formula	space group	case	theory	result	experiment
Al6AsSb5	Pmm2	-	TASK	computed E_g (direct) 1.849 eV	-
ZnMg2O3	I4/mmm	(100)-plane biaxial strain: +1%, cell clamped out of plane	HSE06@PBE	computed E_g (direct) 4.856 eV	-
ordered Ba2.5Sr0.5Ti2O7	Amm2	-	HSE06	computed E_g (direct) 3.377 eV	-
C5H13O3P	P21/c	at 1 GPa	HSE06+D3	computed E_g (direct) 6.932 eV	-
C4H5BrAtN3	P-1	-	r2SCAN+D3(BJ)	computed E_g (direct) 2.014 eV	-
InNaS2	I-42d	-	PBEsol	computed E_g (direct) 1.955 eV	-
ordered Mg2SnS1.5Se1.5	Cm	-	HSE06	computed E_g (direct) 1.538 eV; harmonic average of the effective mass of holes over crystal directions 0.539 m₀	-
NaCaLuH6	P-6	+1.6% biaxial strain in the (11-20) plane	MN15	computed E_g (direct) 6.499 eV	-
VLi3O4	I-42m	-	r2SCAN	computed E_g (direct) 4.482 eV	VLi3O4 (Pmn21): optical gap = 3.87 eV (single crystal, UV-visible transmission edge)
RbBrCl2	R-3m	+2% biaxial strain in the (0001) plane, other dimensions held	GW (G0W0@PBE)	computed E_g (direct) 5.351 eV	-
Cu2GeSSe2	Cmc21	-	r2SCAN+rVV10	computed E_g (direct) 0.313 eV	-
NbSr3N3	Cmcm	in the unit cell of Ca3NbN3	r2SCAN	computed E_g (direct) 1.406 eV	-
Zn4Mg2Se5Te	Cm	(100)-plane biaxial strain: +2%, cell clamped out of plane	GW (G0W0@r2SCAN)	computed E_g (direct) 2.357 eV	-
Mg2HgS2Se	P3m1	-	HSE06	computed E_g (direct) 1.616 eV	-
C8H8OS2	P-1	biaxially strained by +0.5% in the (001) plane	LDA	computed E_g (direct) 2.079 eV	-
Hf3S5Se	Cm	under +1.5% shear between [010] and [100]	PBEsol0	computed E_g (direct) 2.503 eV	unstrained Hf3S5Se (alloy, P-3m1): band gap = 1.73 eV (300 K, optical absorption edge)